compound, space group, case, method, remark, result, experiment
CaHf4S8, R-3m, "Ti_Hf (site 1 of 2), 1 out of 8", r2SCAN+rVV10, -, density of electronic states g(E) within roughly 0.4 eV on either side of the Fermi level 0.337 states/eV per atom, -
Pt7Ag, Fm-3m, "neutral v_Pt (next to 2 Ag and 10 Pt), 32-atom supercell", revTPSS, -, density of electronic states g(E) within roughly 0.4 eV on either side of the Fermi level 1.204 states/eV per atom, -
A15 V3Al, -, "Ge_Al, 12.5% Ge-doped", r2SCAN+rVV10, -, density of electronic states g(E) within roughly 0.4 eV on either side of the Fermi level 1.387 states/eV per atom, -
LaPd5Ag2, C2/m, "Pt_Pd (next to 4 Ag, 2 La and 6 Pd), 1 out of 20", HISS, -, density of electronic states g(E) within roughly 0.4 eV on either side of the Fermi level 0.169 states/eV per atom, -
Sn5Ge2Si5, Pm, "Pb_Sn (next to 1 Ge and 3 Sn), 1 out of 10", r2SCAN+SOC, -, density of electronic states g(E) within roughly 0.4 eV on either side of the Fermi level 0.107 states/eV per atom, -
Ni2CuAl3, P21/m, "neutral Al_Ni (site 1 of 2), 24-atom supercell", HSE06, -, density of electronic states g(E) within roughly 0.4 eV on either side of the Fermi level 0.185 states/eV per atom, -
GdCrO4, I41/amd, -, r2SCAN, -, density of electronic states g(E) within roughly 0.4 eV on either side of the Fermi level 0.381 states/eV per atom; degree of spin polarisation around EF 99.97 %; maximum spin magnetic moment on a single atom 6.765 μB, "ordered moment = 6.8 μB (for Gd, 2 K, neutron powder diffraction)"
TaNb2MoS8, Pmm2, "neutral Nb_i, 24-atom supercell", GFN1-xTB (tight binding), -, density of electronic states g(E) within roughly 0.4 eV on either side of the Fermi level 0.664 states/eV per atom, -
NiAl2O4, I41/amd, "Mn_Ni, 1 out of 4", PBEsol, -, density of electronic states g(E) within roughly 0.4 eV on either side of the Fermi level 0.437 states/eV per atom; degree of spin polarisation around EF -56.45 %; net μ_spin per cell 10.88 μB; maximum spin magnetic moment on a single atom 3.998 μB, -
HfTa3C4, Cmmm, "neutral O_i, 32-atom supercell", PBEsol, -, density of electronic states g(E) within roughly 0.4 eV on either side of the Fermi level 0.275 states/eV per atom, -
TiCu5In2, P4/mmm, "neutral Cu_In (14-fold site), 32-atom supercell", HSE06, -, density of electronic states g(E) within roughly 0.4 eV on either side of the Fermi level 0.307 states/eV per atom, -
HfZrCTe, P-3m1, -, PBEsol, -, density of electronic states g(E) within roughly 0.4 eV on either side of the Fermi level 0.253 states/eV per atom, -
Mo6CuPt, Pm-3, -, HSE06, doubtful, density of electronic states g(E) within roughly 0.4 eV on either side of the Fermi level 0.628 states/eV per atom, -
Ti5Ge3, P63/mcm, "Rh_Ti (15-fold site), 1 out of 20", PBEsol, -, density of electronic states g(E) within roughly 0.4 eV on either side of the Fermi level 0.776 states/eV per atom, -
La2Pt3InGe4, P-4m2, -, optB88-vdW, -, density of electronic states g(E) within roughly 0.4 eV on either side of the Fermi level 0.331 states/eV per atom, -
LaNi2Al3, P6/mmm, "neutral v_Al, 36-atom supercell", r2SCAN, -, density of electronic states g(E) within roughly 0.4 eV on either side of the Fermi level 0.637 states/eV per atom, -